Computed values

According to r2SCAN, V₂NH [I4₁/amd, No. 141] has a rigidity modulus of 159 GPa and an elastic modulus of 396 GPa.

According to r²SCAN+rVV10, Au₃BaKSb₂ [R3̄m, No. 166] has a rigidity modulus of 13 GPa and an elastic modulus of 35 GPa.

According to r2SCAN, Eu2Ni3Ir [P63/mmc] has a rigidity modulus of 49 GPa and an elastic modulus of 130 GPa.

At the r2SCAN level, Ti₃In₂TeO₁₂ [P2, No. 3] shows a rigidity modulus of 84 GPa and an elastic modulus of 216 GPa.

At the r²SCAN+rVV10 level, GeTe [R-3m] shows a rigidity modulus of 20.6 GPa and an elastic modulus of 49.7 GPa. Experimentally, GeTe (R3m) has a shear modulus of 23.4 GPa (ultrasonic pulse-echo time of flight) and a Young's modulus of 50.9 GPa (resonant ultrasound spectroscopy at room temperature).

According to r2SCAN, MoRuP [Pnma] has a rigidity modulus of 124 GPa and an elastic modulus of 324 GPa.

At the r2SCAN level, NiB [P6₃/mmc, No. 194] shows a rigidity modulus of 78 GPa and an elastic modulus of 212 GPa.

According to r2SCAN, La₂O₂CN₂ [P3̄m1, No. 164] has a rigidity modulus of 20 GPa and an elastic modulus of 55 GPa.

According to r²SCAN+rVV10, Mg₈O₉H₂ [P1̄, No. 2] has a rigidity modulus of 99 GPa and an elastic modulus of 240 GPa.

At the PBE level, TiTaCo [Fddd] shows a rigidity modulus of 39 GPa and an elastic modulus of 109 GPa.

At the r²SCAN+U level, Co₂O₃ [Pbcn, No. 60] shows a rigidity modulus of 181.9 GPa and an elastic modulus of 448 GPa.

According to r2SCAN, ThCe [P4/nmm, No. 129] (spin polarisation off) has a rigidity modulus of 35 GPa and an elastic modulus of 84 GPa.

At the PBE level, NdMo2SiC [Cmcm] shows a rigidity modulus of 67 GPa and an elastic modulus of 177 GPa.

According to r2SCAN, EuHBr [P4/nmm] has a rigidity modulus of 23.7 GPa and an elastic modulus of 59 GPa.

According to r2SCAN, NiLuP [I4₁md, No. 109] has a rigidity modulus of 71 GPa and an elastic modulus of 183 GPa.

According to r2SCAN, BiGd₂ [P4/nmm, No. 129] has a rigidity modulus of 28 GPa and an elastic modulus of 72 GPa.